Computed values

## Mg₄Zr₅ [P6₃mc]
r2SCAN meta-GGA results
formation energy: 0.03 eV/atom

## MoOsIr₂ [Cmcm]
r2SCAN meta-GGA results
formation energy: -0.31 eV/atom

## LiBaYTe₃ [Cmcm]
r2SCAN meta-GGA results
formation energy: -1.75 eV/atom

## AcHO [P4/nmm]
r2SCAN meta-GGA results
formation energy: -2.36 eV/atom

## AgTaO₃ [R3̄c]
r2SCAN meta-GGA results
formation energy: -2.24 eV/atom

## NbVO₅ [P4/n]
r2SCAN+U+rVV10 results
formation energy: -2.64 eV/atom

## Sb₂SeS₂ [Pnma]
r2SCAN+rVV10 results
formation energy: -0.22 eV/atom

## Cr₂HfO₈ [P3̄m1]
r2SCAN+rVV10 results
formation energy: -2.31 eV/atom

## KTi₂O₂N [P6₃/mmc]
r2SCAN meta-GGA results
formation energy: -2.41 eV/atom

## ZnIn2SnN4 [I-4]
r2SCAN+rVV10 results
formation energy: -0.14 eV/atom

## V₃(PO₄)₂ [P2₁/c]
HSE06 hybrid DFT results
formation energy: -2.52 eV/atom

## KBF4 [Ia-3d]
r2SCAN meta-GGA results
formation energy: -3.19 eV/atom
lab value: KBF4 (Pnma): formation enthalpy -1887 kJ/mol, or -3.26 eV/atom (single crystal, 298 K, reaction calorimetry)

## Na6Ba3Zr26N39 [R3]
r2SCAN meta-GGA results
formation energy: -1.61 eV/atom

## GeSBrCl [Pna21]
r2SCAN meta-GGA results
formation energy: -0.71 eV/atom

## CsAs₂Se₃ [Pnma]
r2SCAN+rVV10 results
formation energy: -0.56 eV/atom

## TiTaAuN [P6₃mc]
r2SCAN meta-GGA results
formation energy: -0.94 eV/atom

## Ba₄ZrO₆ [R3̄c]
r2SCAN0 results
formation energy: -3.12 eV/atom

## LiWN₂ [P6₃/mmc]
r2SCAN meta-GGA results
formation energy: -0.69 eV/atom

## NaSr₂IrO₆ [P2₁/c]
r2SCAN meta-GGA results
formation energy: -1.95 eV/atom

## Ca₅Ge₂Te₂ [Cmce]
r2SCAN meta-GGA results
formation energy: -1.29 eV/atom

## Ca₅TeSe₃S [R3m]
HSE06+D3 results
formation energy: -2.27 eV/atom

## TaMoC [P3̄m1]
r2SCAN meta-GGA results
formation energy: -0.41 eV/atom

## Zn₃BeTe₄ [Pmn2₁]
r2SCAN+rVV10 results
formation energy: -0.51 eV/atom

## chalcopyrite InGaP₂
r2SCAN+rVV10 results
formation energy: -0.42 eV/atom

## Bi₁₂SnO₁₉ [R3]
r2SCAN+rVV10 results
formation energy: -1.35 eV/atom

## Ba2IrAu2 [Cmcm]
r2SCAN meta-GGA results
formation energy: -0.44 eV/atom

## wolframite-type MgWO4 [P2/c]
r2SCAN meta-GGA results
formation energy: -2.67 eV/atom
lab value: formation enthalpy -1517 kJ/mol (298 K, Kubaschewski's thermochemical tables)

## Bi₂In₃S₇ [Cmc2₁]
r2SCAN+rVV10 results
formation energy: -0.52 eV/atom

## ZrCrSi [P4/nmm]
r2SCAN meta-GGA results
formation energy: -0.66 eV/atom

## La2CuCoO6 [P21/c]
r2SCAN meta-GGA results
formation energy: -2.41 eV/atom

## BiNb₃O₁₀ [P1̄]
r2SCAN meta-GGA results
formation energy: -2.35 eV/atom

## SmSe₂S [Cmcm]
r2SCAN+rVV10 results
formation energy: -1.50 eV/atom